With r²SCAN, we obtain for MnNi4 (I4/m) an interband ε2 (3 eV) of 12 and an interband ε2 (5 eV) of 7.1. Calculations on Zr4IrGa (P4/mcc) with r²SCAN yield a field gradient Vzz (Zr) of 7.50 ×10²¹ V/m², a field gradient's asymmetry (Zr) of 0.52, a quadrupole coupling size (Zr) of 31.9 MHz, a highest NQR line (Zr) of 9.13 MHz, a field gradient Vzz (Ga) of 6.60 ×10²¹ V/m² and a field gradient's asymmetry (Ga) of 0.00. Calculations on Rb2CeAcSe4 (P2/m) with r²SCAN+rVV10 yield an electrons per atom (filled shells, Ac 5f) of 0.4, a band centre from the valence band top (filled shells, Ac 5f) of -2.23 eV, an electrons per atom (filled shells, Se 4p) of 4.8 and a band centre from the valence band top (filled shells, Se 4p) of -2.42 eV. Calculations on ScSiSe3 (R-3) with r²SCAN+rVV10 yield an elastic constant (C15) of 3.9 GPa. Calculations on ErPO4 (I41/amd) with r²SCAN (remark: 4f levels left out) yield a calculated least direct gap slope with log volume of -8.02 eV and a hydrostatic bulk modulus of 158 GPa. Experimentally, ErPO4 (I41/amd) has a bulk modulus of 168 GPa. With r²SCAN+U+rVV10, we obtain for TlAgMnI4 (I-4) a mean electron effective mass of 1.20 m_e. With r²SCAN+rVV10, we obtain for C13H10F3NO2 (P-1) a hole mass (at 2° from a) of 1.6 m_e and a hole mass (at 9° from b) of 33 m_e. With r²SCAN, we obtain for Sr2LaZn2 (P4/mbm) a volume of 32.5 Å³/atom. With r²SCAN, we obtain for La8Co2In (C2/m) a bulk modulus of 33 GPa. Calculations on C36H30Cl4O2P2Ti (P-1) with HSE06 yield a calculated band gap of 3.63 eV. Calculations on SrCa2Ag2Al7 (R-3m) with r²SCAN yield a width of hyperbolic range of 0.00 eV and a mean interband ε2 from 800 to 2500 nm of 39. With r²SCAN, we obtain for LaFe4Al8 (I4/mmm) a net magnetic moment of 0.00 μB/atom. Calculations on Mg9In2Al (P4/mmm) with r²SCAN yield a bulk modulus of 46 GPa. Calculations on MgPt2Au (I4/mmm) with r²SCAN yield an electrons per atom (filled shells, Pt 5d) of 9.2, a band centre from the Fermi level (filled shells, Pt 5d) of -2.71 eV, an electrons per atom (filled shells, Au 5d) of 9.7 and a band centre from the Fermi level (filled shells, Au 5d) of -4.50 eV. Calculations on Hf5Ga2Bi (I4/mcm) with r²SCAN yield an electrons per atom (filled shells, Bi 6s) of 1.5, a band centre from the Fermi level (filled shells, Bi 6s) of -12.15 eV, an electrons per atom (filled shells, Bi 6p) of 3.5 and a band centre from the Fermi level (filled shells, Bi 6p) of -3.86 eV. With r²SCAN+rVV10, we obtain for Rb3Y2HfS6 (C2/m) a states at the Fermi level per eV per atom of its element (Y 4d) of 0.79, a states at the Fermi level per eV per atom of its element (Hf 5d) of 1.39 and a states at the Fermi level per eV per atom of its element (S 3p) of 0.073. Calculations on V5Ir4Pt (P4/mmm) with r²SCAN (remark: metallic, and in good metals electrons carry most of the heat) yield a bulk over shear modulus of 2.17, a longitudinal sound speed of 5.49 km/s, a transverse sound speed of 2.93 km/s, a mean sound speed of 3.27 km/s, a Debye temperature of 407 K and a minimum lattice thermal conductivity of 1.1 W/(m K). Calculations on Fe2CrTi3(PO4)6 (P1) with r²SCAN+U yield an electron density of states mass of 9.2 m_e, an effective density of conduction states at 300 K of 7e+20 per cm³, a distance to the next conduction band of its spin of 0.11 eV, a distance to the conduction bottom of the other spin of 0.17 eV, a hole density of states mass of 13 m_e and an effective density of valence states at 300 K of 1.2e+21 per cm³. Calculations on Sr6Ti3MoO14 (Pmm2) with r²SCAN+U yield a net magnetic moment of 0.00 μB/atom. Calculations on SrAu2Se2 (I41/amd) with r²SCAN+rVV10 yield an electrons per atom (filled shells, Au 5d) of 9.6, a band centre from the valence band top (filled shells, Au 5d) of -3.02 eV, an electrons per atom (filled shells, Se 4p) of 4.9 and a band centre from the valence band top (filled shells, Se 4p) of -2.75 eV. Calculations on SbTe3 (Pmmm) with r²SCAN+rVV10 yield a states at Fermi level with spin-orbit coupling of 0.55 per eV per atom. With r²SCAN, we obtain for YNiPd (Imma) a formation energy of -0.58 eV/atom. With r²SCAN, we obtain for Fe4Zn5 (I4/mmm) a site moments (Fe) of 2.80 μB. With r²SCAN, we obtain for Al10Si2O19 (Pm) an elastic constant (C44) of 87.3 GPa, an elastic constant (C55) of 70.1 GPa, an elastic constant (C66) of 69.5 GPa, an elastic constant (C15) of 6.3 GPa, an elastic constant (C25) of -3.6 GPa and an elastic constant (C35) of 9.0 GPa.